Simulation summary

Formula & Space group & Case & Method & Result & observed \\
\hline
FrRbAg2Te2 & P-3m1 & - & DFT-r2SCAN & lowest Γ-point phonon frequency excluding acoustic modes (imaginary reported as negative) 35.34 1/cm & - \\
triclinic Na$_3$LuBrCl$_5$ & P1, triclinic & - & DFT-HSE06 & lowest Γ-point phonon frequency excluding acoustic modes (imaginary reported as negative) 56.81 1/cm & - \\
orthorhombic Al$_2$ZrO$_5$ & Cmcm, orthorhombic & (001) in-plane biaxial strain of +1%, no out-of-plane cell relaxation & DFT-r2SCAN & lowest Γ-point phonon frequency excluding acoustic modes (imaginary reported as negative) -76.20 1/cm; mean electronic dielectric constant ε$_∞$ 3.445; n$_∞$ (orientational average) 1.856 & - \\
Sr2Ag2PAs & P-6m2 & - & DFT-PBEsol & lowest Γ-point phonon frequency excluding acoustic modes (imaginary reported as negative) 62.17 1/cm & - \\
tetragonal Ba$_2$InO$_3$F & P4/nmm, tetragonal & - & HISS & lowest Γ-point phonon frequency excluding acoustic modes (imaginary reported as negative) 42.87 1/cm & - \\
MgVO3 & Cmcm & -2% uniaxial strain along [001] & PET-OMat-S+D3(BJ) (machine-learned potential) & lowest Γ-point phonon frequency excluding acoustic modes (imaginary reported as negative) 83.18 1/cm & - \\
trigonal GaAl$_3$AsSb$_3$ & P3m1, trigonal & - & DFT (LDA) & lowest Γ-point phonon frequency excluding acoustic modes (imaginary reported as negative) 42.33 1/cm & - \\
SiO2 & Ibam & -2.4% biaxial strain in the (010) plane & DFT-PBEsol & lowest Γ-point phonon frequency excluding acoustic modes (imaginary reported as negative) -67.30 1/cm; mean electronic dielectric constant ε$_∞$ 2.479; n$_∞$ (orientational average) 1.574 & unstrained SiO2 (amorphous): electronic permittivity = 2.25; unstrained SiO2 (tridymite): refractive index = 1.47 (average) \\
tetragonal BaYF$_5$ & P4/mmm, tetragonal & -2.25% biaxial strain parallel to (001) & r²SCAN+D3(BJ) & lowest Γ-point phonon frequency excluding acoustic modes (imaginary reported as negative) 96.78 1/cm; mean electronic dielectric constant ε$_∞$ 2.575; n$_∞$ (orientational average) 1.605; n$_e$ − n$_o$ -0.020 & - \\
rhombohedral SrIrZn$_2$ & R3m, rhombohedral & -1.5% biaxial strain parallel to (0001) & HSE12s & lowest Γ-point phonon frequency excluding acoustic modes (imaginary reported as negative) 68.96 1/cm & - \\
tetragonal CaFeRuGe$_2$ & I$\bar{4}$m2, tetragonal & - & HISS & lowest Γ-point phonon frequency excluding acoustic modes (imaginary reported as negative) 133.1 1/cm & - \\
rhombohedral SnSi$_{13}$ & R3m, rhombohedral & - & DFT-PBEsol & lowest Γ-point phonon frequency excluding acoustic modes (imaginary reported as negative) 46.85 1/cm; orientation-averaged phonon thermal conductivity at 300 K 38.02 W/(m K); 300 K lattice thermal conductivity (LTC) transverse to the c axis 48.73 W/(m K); Tr(κ$_L$)/3 at 300 K with zero isotopic mass variance 40.34 W/(m K) & - \\
hexagonal GaP & - & +0.75% biaxial strain parallel to (10$\bar{1}$0) & r²SCAN+D3(BJ)-ATM & lowest Γ-point phonon frequency excluding acoustic modes (imaginary reported as negative) 82.11 1/cm; mean electronic dielectric constant ε$_∞$ 9.202; n$_∞$ (orientational average) 3.034 & unstrained GaP (F-43m): electronic permittivity = 9.08, refractive index = 3.3495 (at 600 nm, minimum deviation in a prism) \\
trigonal BaCaAg$_2$As$_2$ & P$\bar{3}$m1, trigonal & -2% biaxial strain parallel to (11$\bar{2}$0) & PET-MAD-S 1.6 (machine-learned potential) & lowest Γ-point phonon frequency excluding acoustic modes (imaginary reported as negative) 56.18 1/cm & - \\
tetragonal ordered In$_{0.6}$Ga$_{0.4}$N & I$\bar{4}$m2, tetragonal & - & GFN1-xTB (tight binding) & lowest Γ-point phonon frequency excluding acoustic modes (imaginary reported as negative) 61.41 1/cm & - \\
Ba2Cu2STeSe & Cm, #8 & (001) in-plane biaxial strain of +2%, no out-of-plane cell relaxation & DFT-PBEsol & lowest Γ-point phonon frequency excluding acoustic modes (imaginary reported as negative) 38.95 1/cm & - \\
monoclinic AlGa$_2$AsO$_7$ & Cm, monoclinic & - & DFT-r2SCAN & lowest Γ-point phonon frequency excluding acoustic modes (imaginary reported as negative) 37.79 1/cm; mean electronic dielectric constant ε$_∞$ 3.283; n$_∞$ (orientational average) 1.812 & - \\
L21 FeCo$_2$Ge & - & - & DFT-PBEsol & lowest Γ-point phonon frequency excluding acoustic modes (imaginary reported as negative) 210.3 1/cm & - \\
trigonal Sn$_2$PtS$_5$Se & P3m1, trigonal & - & r²SCAN+rVV10 & lowest Γ-point phonon frequency excluding acoustic modes (imaginary reported as negative) 22.93 1/cm & - \\
monoclinic MgBi$_2$F$_8$ & C2/m, monoclinic & - & DFT-PBEsol & lowest Γ-point phonon frequency excluding acoustic modes (imaginary reported as negative) 79.39 1/cm & - \\
monoclinic NiAl$_3$ & C2/m, monoclinic & under uniaxial strain of +1% in the [100] direction & PET-OMAD-S (machine-learned potential) & lowest Γ-point phonon frequency excluding acoustic modes (imaginary reported as negative) 91.85 1/cm & - \\
cubic TaRhRuCu & F$\bar{4}$3m, cubic & - & DFT-PBEsol & lowest Γ-point phonon frequency excluding acoustic modes (imaginary reported as negative) 153.1 1/cm & - \\
tetragonal Li$_2$InGaO$_4$ & I$\bar{4}$, tetragonal & 6 GPa & DFT-r2SCAN & lowest Γ-point phonon frequency excluding acoustic modes (imaginary reported as negative) 150.0 1/cm & - \\
tetragonal KGaO$_2$ & I$\bar{4}$2d, tetragonal & - & DFT-PBEsol & lowest Γ-point phonon frequency excluding acoustic modes (imaginary reported as negative) 99.63 1/cm; mean electronic dielectric constant ε$_∞$ 3.184; n$_∞$ (orientational average) 1.784; n$_e$ − n$_o$ -0.024 & - \\
monoclinic ordered Sn$_{0.1}$Ge$_{0.9}$ & Cm, monoclinic & - & MACE-MPA-0 (machine-learned potential) & lowest Γ-point phonon frequency excluding acoustic modes (imaginary reported as negative) 64.49 1/cm & - \\
monoclinic Pb$_4$S$_2$SeTe & Cm, monoclinic & - & DFT-PBEsol & lowest Γ-point phonon frequency excluding acoustic modes (imaginary reported as negative) 27.96 1/cm & - \\
orthorhombic ZrSi$_2$CGe$_2$ & Imm2, orthorhombic & -1.5% biaxial strain parallel to (100) & DFT-PBEsol & lowest Γ-point phonon frequency excluding acoustic modes (imaginary reported as negative) 31.51 1/cm & - \\
hexagonal W$_4$ZnGeC$_2$ & P$\bar{6}$m2, hexagonal & - & PET-OMAD-S (machine-learned potential) & lowest Γ-point phonon frequency excluding acoustic modes (imaginary reported as negative) 55.97 1/cm & - \\
InSb-IV & Cmcm, orthorhombic & under uniaxial strain of +2.4% in the [001] direction & DFT-PBEsol & lowest Γ-point phonon frequency excluding acoustic modes (imaginary reported as negative) 15.39 1/cm & - \\
tetragonal YPd$_2$Ge$_2$ & I4/mmm, tetragonal & under uniaxial strain of +0.5% in the [100] direction & DFT-r2SCAN & lowest Γ-point phonon frequency excluding acoustic modes (imaginary reported as negative) 74.01 1/cm & - \\
rhombohedral TeS$_2$ & R$\bar{3}$m, rhombohedral & (0001) in-plane biaxial strain of -3%, no out-of-plane cell relaxation & rVV10 & lowest Γ-point phonon frequency excluding acoustic modes (imaginary reported as negative) 88.83 1/cm & - \\
orthorhombic PtNO$_2$F$_6$ & Cmmm, orthorhombic & - & rVV10 & lowest Γ-point phonon frequency excluding acoustic modes (imaginary reported as negative) -26.02 1/cm & - \\